Q: What does r²SCAN+D3(BJ) give for HfTiSi2C4 (P3m1, no. 156)?
A: The hole eff. mass (directional harmonic avg.) is 1.557 m_0.

Q: What does HSE06 give for tin germanide (Sn3Ge5) (P-4m2, no. 115) ((110)-plane biaxial strain: +1.5%)?
A: The strain-induced change in total energy is 3.873 meV/atom and the mean in-plane stress (negative in compression) is 1.489 GPa.

Q: What does r²SCAN give for intermetallic Pd3CuNi2In6 (R-3, no. 148) (remark: without LO-TO splitting)?
A: The highest Γ-point phonon frequency is 213 cm^-1.

Q: What does r²SCAN give for rubidium silver telluride (RbAgTe) (P-6m2, no. 187)?
A: The atomic volume is 34.8 Å3/atom.

Q: What does PBE0 give for Cs2K2OAt2 (I4/mmm, no. 139) (keeping the Cs2Rb2OAt2 lattice) (remark: without LO-TO splitting)?
A: The highest Γ-point phonon frequency is 283 cm^-1.

Task: estimate the r²SCAN result for Au2ZnGeSe4 (I-4, no. 82).
Answer: highest Γ-point phonon frequency of the simulation cell 248.2 cm^-1

Q: What does HSE06 give for Sr4NiPtCu2P4 (Imm2, no. 44)?
A: The calculated VBM–CBM gap is 0.00 eV.

Task: estimate the PBEsol result for Cd3Zn2Se2Te3 (R3m, no. 160) (+1.5% equibiaxial strain in (0001), other strain components zero).
Answer: strain-induced change in total energy 4.427 meV/atom and mean in-plane stress (negative in compression) 1.570 GPa

Q: What does r²SCAN give for rubidium silver carbide (RbAgC2) (P4/mmm, no. 123) (keeping the KAgC2 lattice) (remark: without LO-TO splitting)?
A: The highest Γ-point phonon frequency is 2017 cm^-1.
Experimentally, unstrained RbAgC2 (P4/mmm) has a highest zone-centre phonon of 1961 cm⁻¹ (powder, Raman).

Task: estimate the TM result for intermetallic ZrTaGa (P4/nmm, no. 129).
Answer: D(E) averaged from about 0.2 eV below to about 0.2 eV above EF 0.792 states/eV per atom

Task: estimate the HSE06 result for Co4PtNi (P6/mmm) (at 6 GPa).
Answer: calculated VBM–CBM gap 0.00 eV

Q: What does r²SCAN give for MgZn4SSe4 (I-4m2)?
A: The minimum optical phonon frequency ω_min at the Γ point (imaginary modes negative) is 50.04 cm^-1.

Task: estimate the rVV10 result for Ca4O4BrCl3 (Cm, no. 8) (remark: doubtful).
Answer: CBM effective mass 1.33 m_0

Q: What does HSE06 give for calcium silver sulfide (CaAg2S2) (P-3m1, no. 164)?
A: The calculated VBM–CBM gap is 1.87 eV.

Task: estimate the PBEsol result for SrLi2GeS2Se2 (C2, no. 5) ((001)-plane biaxial strain: +1%).
Answer: strain-induced change in total energy 1.138 meV/atom and mean in-plane stress (negative in compression) 0.820 GPa

Task: estimate the PBEsol result for B5PAs3Sb (R3m, no. 160).
Answer: elastic constant C13 41.40 GPa, elastic constant C33 332.7 GPa, elastic constant C44 109.0 GPa, VRH Poisson's ratio 0.157, Vickers hardness HV from an empirical formula 18.17 GPa and vL (polycrystal) 7.597 km/s

Q: What does HSE06 give for barium thallium niobium oxide (Ba2TlNbO6) (Fm-3m, no. 225)?
A: The minimum optical phonon frequency ω_min at the Γ point (imaginary modes negative) is -87.54 cm^-1.

Task: estimate the PET-MAD-S 1.6 (machine-learned potential) result for AgHg2BS4 (Pmn21, no. 31).
Answer: formation energy -0.31 eV/atom

Task: estimate the mBJ result for Pb3Sn3Se2Te4 (C2/m, no. 12) ((010)-plane biaxial strain: +3%).
Answer: calculated VBM–CBM gap 0.54 eV

Q: What does PET-MAD-S 1.6 (machine-learned potential) give for Ag2GeSSe2 (Imm2, no. 44)?
A: The Voigt–Reuss–Hill shear modulus is 9.41 GPa, the modulus of elasticity (Hill average) is 26.41 GPa, the VRH Poisson's ratio is 0.404, the vL (polycrystal) is 3.275 km/s, the transverse sound velocity vt of the polycrystalline aggregate is 1.313 km/s and the Debye temperature ΘD from the average sound velocity is 152.9 K.

Task: estimate the WC result for Sr2HgO2Br2 (C2/m, no. 12).
Answer: K0 48 GPa

Task: estimate the PBEsol result for Bi2O3 (bismuth sesquioxide) (R-3c, no. 167).
Answer: calculated VBM–CBM gap 1.99 eV
In the lab, Bi2O3 (α) shows a band gap of 2.85 eV (indirect).

Q: What does HISS+SOC give for Nb2VZn (P4/mmm)?
A: The D(E) averaged from about 0.2 eV below to about 0.2 eV above EF is 0.651 states/eV per atom and the average Fermi velocity is 3.608 10⁵ m/s.

Q: What does PBEsol give for LaNi2P2 (I4/mmm) (at 2.5 GPa)?
A: The c-axis resistivity–mean free path product is 12.49 10⁻¹⁶ Ω m².